Q: What does BEEF-vdW give for TaHfSi2P2 (P4mm, no. 99)?
A: The cell volume per atom is 15.9 Å3/atom.

Task: estimate the PET-MAD-S 1.6 (machine-learned potential) result for ordered Ge0.25Si0.75 (P-6m2, no. 187) (using the SnSi3 cell parameters) (remark: without LO-TO splitting).
Answer: highest phonon wavenumber at q = 0 (without LO–TO splitting) 441 cm-1
In experiments on Ge0.25Si0.75 (diamond-type random alloy, Fd-3m), the highest zone-centre phonon is 502 cm⁻¹ (film, 300 K, Raman scattering).

Task: estimate the HSE12s result for SrIrCoB2 (I-4m2) (remark: without LO-TO splitting).
Answer: highest phonon wavenumber at q = 0 (without LO–TO splitting) 703 cm-1

Task: estimate the TM result for YMnFeGe2 (I-4m2, no. 119).
Answer: total magnetic moment per atom 0.85 μ_B/atom

Q: What does HSE give for α-tin monosulfide (uniaxial strain ∥ [010]: -0.75%) (remark: without LO-TO splitting)?
A: The highest phonon wavenumber at q = 0 (without LO–TO splitting) is 299 cm-1.

Task: estimate the PET-OMAD-S (machine-learned potential) result for ordered Rb0.75Li0.25I2 (Cm, no. 8).
Answer: lowest optical-branch frequency at the BZ center (negative for an imaginary mode) -106.5 cm-1

Q: What does r²SCAN give for AlB2N3 (P3m1, no. 156) (biaxial ε∥ = +2%, (11-20) plane)?
A: The calculated direct gap Eg,dir is 4.603 eV.

Q: What does r²SCAN give for SrSn4Se2S3 (Immm, no. 71) (remark: doubtful: the gap is so narrow that the bands may be inverted)?
A: The effective mass of electrons is 0.15 m₀.